Formula, Symmetry, System, Method, Remark, Computed band gap Eg [eV], measured
hexagonal ZrMo3S8, P-6m2, -, PBE+D3(BJ), -, 0.00, -
orthorhombic MgCoF4, Cmmm, -, hybrid DFT (HSE06), -, 5.01, -
tetragonal TiNbCu3, I4mm, applied [110]–[001] shear of +1.5%, DFT-PBEsol, -, 0.00, -
orthorhombic magnesium silicon nitride, -, +3% biaxial strain parallel to (010), WC, -, 3.70, "unstrained MgSiN2 (wurtzite-type superstructure, orthorhombic, Pna21): band gap = 5.6 eV (powder, X-ray absorption and emission spectroscopy)"
rhombohedral HfTi4C2N3, R3m, "biaxially strained by +1% in the (0001) plane, cell otherwise fixed", vdW-DF2, -, 0.00, -
monoclinic Y3Sc2AlN6, Cm, -, DFT (LDA), doubtful: the gap is so narrow that the bands may be crossed or inverted, 0.10, -
monoclinic Cd2Zn2STe3, Cm, with the lattice vectors of Mg2Zn2STe3, PBEsol+U, -, 0.66, -
trigonal MoRhIr2, P3m1, -, MS2, -, 0.00, -
thallium indium sulfide-III, -, -, DFT (r2SCAN), -, 0.49, "TlInS2 (layered, C2/c): band gap = 2.28 eV (fundamental absorption edge)"
trigonal InGaN2, P3m1, +0.75% biaxial strain parallel to (0001), GW (G₀W₀@PBE), -, 1.09, "In0.5Ga0.5N (alloy, wurtzite, P63mc): band gap = 1.75 eV (film, 295 K, optical absorption)"
monoclinic sodium zinc orthosilicate (Na2ZnSiO4), Pc, -2.4% biaxial strain parallel to (001), HSE06@PBE, -, 5.19, -
tetragonal Al2S2Te, I41md, with the lattice vectors of Ga2S2Te, HSE06@PBE, -, 3.55, -
cubic SrMg, Pm-3m, P = 1 GPa, DFT-PBE, -, 0.00, -
HfSnSi2O8, I-4m2, +1.5% shear strain between [100] and [001], HSE06@PBE, -, 4.40, -
orthorhombic CaPbTi2O6, Amm2, -, DFT-PBE, -, 2.27, -
wurtzite copper monochloride, -, -, GW (G₀W₀@LDA), -, 1.82, CuCl (F-43m): band gap = 3.35 eV (bulk)
monoclinic HfPtS2Se2, Pm, applied [010]–[100] shear of +3%, PBE+D3(BJ), -, 0.39, -
monoclinic KFeTe2, C2/c, "biaxially strained by +3% in the (010) plane, cell otherwise fixed", hybrid DFT (HSE06), -, 1.42, -
PbSb2O6-type strontium metaantimonate, P-31m, -2% [0001] uniaxial strain, DFT-PBEsol, -, 2.85, "unstrained SrSb2O6 (P-31m): band gap = 5.0 eV (powder, optical)"
cubic perovskite barium zirconium oxide, -, -2.4% [111] uniaxial strain, HSE06@PBE, -, 4.87, "unstrained BaZrO3 (perovskite, Pm-3m): band gap = 5.0 eV (powder, optical spectroscopy)"
monoclinic PbSi3C, C2/m, -, DFT (LDA), -, 0.00, -
InGa2Sb3, Imm2, "+2% biaxial strain in the (001) plane, other dimensions held", PBE+D3(BJ), -, 0.00, -
tetragonal BaSrHf2O6, P4/mmm, +1% [001] uniaxial strain, AM05, -, 3.55, -
tetragonal AgCuIn2Se2S2, P-4, "biaxially strained by +1.6% in the (100) plane, cell otherwise fixed", PBEsol0, -, 1.52, -
cubic strontium zirconium trioxide, -, geometry optimized under 5 GPa from a Pmmm cell, GW (G₀W₀@LDA), -, 5.27, -
BiSn, Fm-3m, +2% uniaxial strain along [110], PW91, -, 0.00, -
orthorhombic Ge2SeS, Pmc21, +1.2% biaxial strain parallel to (001), rev-vdW-DF2, -, 1.14, "unstrained Ge2SeS (alloy, Pnma): band gap = 1.28 eV (optical absorption)"
AlInN2, Cm, -, hybrid DFT (HSE06), -, 2.35, "Al0.5In0.5N (alloy, wurtzite, P63mc): optical gap = 2.56 eV (film, sputtered on sapphire, degenerate n-type 10^20-10^21 cm-3, Burstein-Moss shifted)"
trigonal PbTa4C4Sn, P3m1, -, DFT-PBEsol, -, 0.00, -
hexagonal magnesium monoxide (MgO), P63/mmc, -, GW (G₀W₀@PBE), -, 4.57, "MgO (magnesia, Fm-3m): band gap = 7.8 eV"
tetragonal Mg3Cd3As4, P-42m, -, DFT (LDA), -, 0.00, -
6H-SiC, P63mc, -, hybrid DFT (HSE06), -, 2.93, "band gap = 2.86 eV (α (mainly 6H), 298 K)"